Sn3GeSi2N8 in Pm, #6, biaxially strained by -3.6% in the (001) plane; PBEsol; unit cell dimension a: 7.696 Å; lattice constant b: 3.077 Å; cell parameter along the c axis: 8.226 Å; mass density: 5.602 g/cc; mean NN distance: 1.854 Å; minimum first-shell distance around Sn: 1.970 Å
CrSnO3 in P21/m, #11; PBE+U; unit cell dimension a: 5.398 Å; lattice constant b: 7.692 Å; cell parameter along the c axis: 5.590 Å; angle between the a and c axes of the conventional cell: 90.00 degrees
Tm4Zr5Fe2As4 in P4/mbm; PBE; unit cell dimension a: 12.65 Å; cell parameter along the c axis: 3.809 Å
Hf4ZrN5 in R-3m; PBEsol; unit cell dimension a: 3.183 Å; cell parameter along the c axis: 39.16 Å; mass density: 12.69 g/cc; mean NN distance: 2.244 Å
Ge3SiO8 in Cmmm, #65; r²SCAN; unit cell dimension a: 6.150 Å; lattice constant b: 6.170 Å; cell parameter along the c axis: 5.656 Å; mass density: 5.787 g/cc; mean NN distance: 1.828 Å; minimum first-shell distance around Ge: 1.868 Å
Heusler InAg2Li; PBE; unit cell dimension a: 6.642 Å; mass density: 7.649 g/cc; mean NN distance: 2.876 Å [experiment: a = 6.57 Å (diffraction)]
Ta2PdS3Se3, 2D sheet, uniaxial ΔL/L0 = +2.4% along the in-plane direction orthogonal to a shortest lattice vector; PBE; unit cell dimension a: 3.321 Å; lattice constant b: 19.14 Å; mean NN distance: 2.471 Å; out-of-plane distance between the outermost atoms: 3.720 Å; minimum first-shell distance around Se: 2.489 Å; maximum distance from Se to its first-shell neighbors: 3.371 Å
Ge2ScGaTe5 in P3m1, #156; rev-vdW-DF2; unit cell dimension a: 4.102 Å; cell parameter along the c axis: 17.27 Å; mass density: 5.924 g/cc; mean NN distance: 2.840 Å
Al3CuTi2 in Cm, #8, biaxially strained by -1.5% in the (010) plane; r²SCAN; unit cell dimension a: 8.904 Å; lattice constant b: 3.882 Å; cell parameter along the c axis: 5.513 Å; mass density: 4.476 g/cc; mean NN distance: 2.680 Å; minimum first-shell distance around Ti: 2.685 Å
BiTe (bismuth monotelluride) in Fm-3m, #225; PBE; unit cell dimension a: 6.505 Å; mass density: 8.122 g/cc; mean NN distance: 3.253 Å; minimum first-shell distance around Bi: 3.253 Å; maximum distance from Bi to its first-shell neighbors: 3.253 Å [experiment: a = 6.47 Å (halite, 298 K); BiTe (tsumoite, P-3m1): density 8.16 g/cm³ (measured specific gravity)]
AgV2Ba2O6 in I4/mmm, #139; PBE+U; unit cell dimension a: 4.037 Å; cell parameter along the c axis: 22.41 Å
Al2Ga2InP5 in R3m, #160, biaxially strained by -1.5% in the (11-20) plane; PBEsol; unit cell dimension a: 3.880 Å; cell parameter along the c axis: 47.36 Å; mass density: 3.691 g/cc; mean NN distance: 2.352 Å; minimum first-shell distance around P: 2.328 Å; maximum distance from P to its first-shell neighbors: 2.508 Å
ZrNbO4 in P-4m2, #115, biaxially strained by -1.5% in the (110) plane; PBE; unit cell dimension a: 3.582 Å; cell parameter along the c axis: 5.099 Å; mass density: 6.299 g/cc; mean NN distance: 2.061 Å; minimum first-shell distance around O: 2.046 Å; maximum distance from O to its first-shell neighbors: 2.075 Å
RuZrC in P-62m, #189, biaxially strained by -1.2% in the (11-20) plane; PBE; unit cell dimension a: 6.289 Å; cell parameter along the c axis: 3.267 Å; mass density: 8.997 g/cc; mean NN distance: 2.362 Å; minimum first-shell distance around C: 2.210 Å; maximum distance from C to its first-shell neighbors: 2.524 Å
Ti3Hf2N5 in R-3m, #166, -1% uniaxial strain parallel to [0001]; PBEsol; unit cell dimension a: 3.084 Å; cell parameter along the c axis: 36.86 Å; mass density: 9.360 g/cc; mean NN distance: 2.150 Å; minimum first-shell distance around Ti: 2.115 Å; maximum distance from Ti to its first-shell neighbors: 2.164 Å
Ga7P4Sb3 in Cm, #8, biaxially strained by +1.5% in the (001) plane; PBE; unit cell dimension a: 13.83 Å; lattice constant b: 4.170 Å; cell parameter along the c axis: 12.14 Å; mass density: 4.659 g/cc; mean NN distance: 2.458 Å; minimum first-shell distance around Sb: 2.624 Å
Ga2YLaSe6 in R32, #155, pressure: 15 GPa; PBE; unit cell dimension a: 7.147 Å; cell parameter along the c axis: 13.84 Å; mass density: 6.841 g/cc; mean NN distance: 2.548 Å; average nearest-neighbor distance at the 2-coordinate Se site: 2.485 Å
MoMgPb2O6 in I4/m, #87; PBE; unit cell dimension a: 5.646 Å; cell parameter along the c axis: 8.113 Å; mass density: 8.099 g/cc; mean NN distance: 2.094 Å; minimum first-shell distance around Mo: 1.938 Å; maximum distance from Mo to its first-shell neighbors: 1.944 Å
HfMnO3 in R3c, #161, biaxially strained by -0.75% in the (0001) plane; PBE; unit cell dimension a: 5.343 Å; cell parameter along the c axis: 14.58 Å; mass density: 7.776 g/cc; mean NN distance: 2.057 Å; minimum first-shell distance around Hf: 2.050 Å; maximum distance from Hf to its first-shell neighbors: 2.149 Å
GaAl3AsSb3 in Cm, -1% biaxial strain in the (100) plane; PBEsol; unit cell dimension a: 14.22 Å; lattice constant b: 4.230 Å; cell parameter along the c axis: 7.318 Å; mass density: 4.527 g/cc; mean NN distance: 2.554 Å; minimum first-shell distance around Al: 2.472 Å
C (carbon) in R-3m, #166, biaxially strained by +2% in the (0001) plane; rev-vdW-DF2; unit cell dimension a: 2.518 Å; cell parameter along the c axis: 20.41 Å; mass density: 2.137 g/cc; mean NN distance: 1.454 Å; minimum first-shell distance around C: 1.454 Å; maximum distance from C to its first-shell neighbors: 1.454 Å [experiment: unstrained C (graphite, P63/mmc): density 2.25 g/cm³ (fibre)]
Al3Ag2Co2 in Cm, #8, +1% uniaxial strain parallel to [001]; PBE; unit cell dimension a: 11.44 Å; lattice constant b: 2.844 Å; cell parameter along the c axis: 6.879 Å; mass density: 6.656 g/cc; mean NN distance: 2.490 Å; minimum first-shell distance around Ag: 2.599 Å
SnSi4C5 in R3m, #160, biaxially strained by -1% in the (0001) plane; PBE; unit cell dimension a: 3.161 Å; cell parameter along the c axis: 39.52 Å; mass density: 4.239 g/cc; mean NN distance: 1.908 Å; minimum first-shell distance around Si: 1.848 Å; maximum distance from Si to its first-shell neighbors: 1.930 Å
Ta3ZrSi4 in Pmm2, #25, pressure: 3 GPa; PBEsol (remark: doubtful: the cell's symmetry or starting geometry may have kept it from a lower structure); unit cell dimension a: 3.392 Å; lattice constant b: 7.836 Å; cell parameter along the c axis: 4.770 Å; mass density: 9.776 g/cc; mean NN distance: 2.626 Å; minimum first-shell distance around Ta: 2.607 Å